Calculated properties

2H-tungsten diselenide [No. 194], +3% uniaxial strain parallel to [11-20] by GW (G0W0 from PBE) → calculated band gap 1.1 eV; vs experiment: unstrained WSe2 (layer-type, P63/mmc): band gap = 1.2 eV
K3NaTe2O6 [P-3] by HSE → calculated band gap 4.8 eV
Ba2TiSnO6 [P4/mmm] by GGA-PBE → calculated band gap 1.8 eV
In4ScAlN6 [No. 156], pressure: 5 GPa by HSE → calculated band gap 1.8 eV
VSnS2Se2 [No. 156], biaxial ε∥ = +1%, (0001) plane by PBE+D3(BJ) → calculated band gap 0.0 eV
PbSrSn2O6 [No. 121] by HSE06@PBE → calculated band gap 2.4 eV
TaSbO5 [No. 6], biaxial ε∥ = -1.6%, (100) plane by HSE06@PBE → calculated band gap 3.6 eV
CdAg2Sn [No. 225], fixed ZnAg2Sn cell by LDA → calculated band gap 0.0 eV
CuScPCl [R3m] by LDA → calculated band gap 0.0 eV
PBr3 (phosphorus tribromide) [No. 173] by HSE06@PBE → calculated band gap 3.9 eV
MoSSe [No. 164] by GW (G0W0 from PBE) → calculated band gap 0.9 eV; vs experiment: MoSSe (P3m1): optical gap = 1.68 eV (film, 1 layer, photoluminescence)
LaLuTa2S8 [No. 8] by revPBE → calculated band gap 0.5 eV
cubic barium zirconate by HSE06@PBE → calculated band gap 5.1 eV; vs experiment: band gap = 5.3 eV (cubic perovskite)
TiOCl (titanium(III) oxychloride) [No. 59], biaxial ε∥ = +3%, (001) plane by r2SCAN+D3(BJ) → calculated band gap 0.0 eV; vs experiment: unstrained TiOCl (orthorhombic FeOCl type, Pmmn): band gap = 2.0 eV (optical spectroscopy)
Ge5Sn7 [No. 156] by GGA-PBE → calculated band gap 0.0 eV
ordered Zr0.5Ti0.5O2 [No. 7], +0.75% uniaxial strain parallel to [100] by GGA-PBEsol → calculated band gap 2.9 eV; vs experiment: unstrained Zr0.5Ti0.5O2 (alloy, Pbcn): band gap = 3.65 eV (diffuse reflectance at room temperature)
rhombohedral KNbO3 [R3m], +1.6% biaxial strain in the (0001) plane, other dimensions held by GW (G0W0 from PBE) → calculated band gap 4.1 eV
ScNiBi [No. 216], fixed ScNiSb cell by HSE (remark: doubtful: the run may have ended in a false, metastable or unconverged electronic or spin state) → calculated band gap 0.2 eV
Sn3S2Se [No. 12], atomic ordering with C2/m symmetry by GGA-PBE → calculated band gap 0.0 eV
InAl2GaS6 [No. 146] by HSE06@PBE → calculated band gap 2.8 eV
CoNi2GeSi2 [No. 25], pressure: 4 GPa by r2SCAN+SOC → calculated band gap 0.0 eV
ordered Ta1.5Nb0.5O5 [No. 6] by HSE06@PBE → calculated band gap 3.7 eV
KLaV2O6 [P4/mmm] by r²SCAN → calculated band gap 0.0 eV
CsPdIn [No. 216], pressure: 1.5 GPa by LDA → calculated band gap 0.0 eV
Pb3ZrSn2O9 [No. 99], fixed Pb3ZrTi2O9 cell by HSE → calculated band gap 3.5 eV
PbCdSe2 [No. 156] by TASK → calculated band gap 2.2 eV
Sn4SSeTe6 [P3m1], on the lattice of Mo4SSeTe6 by rev-vdW-DF2 → calculated band gap 0.0 eV
baddeleyite-type titanium dioxide [No. 14] by HSE → calculated band gap 3.7 eV; vs experiment: TiO2 (phase not stated): band gap = 3.15 eV (approximate)
SnGe3Si2N8 [Pm], +1.6% biaxial strain in the (001) plane by GLLB-SC → calculated band gap 3.7 eV
In3P2As [No. 119] by HSE → calculated band gap 0.9 eV
GeBiSb3Te7 [No. 156] by GGA-PBE → calculated band gap 0.2 eV
Cu2NiSn [No. 63], biaxial ε∥ = -0.5%, (001) plane by GGA-PBEsol → calculated band gap 0.0 eV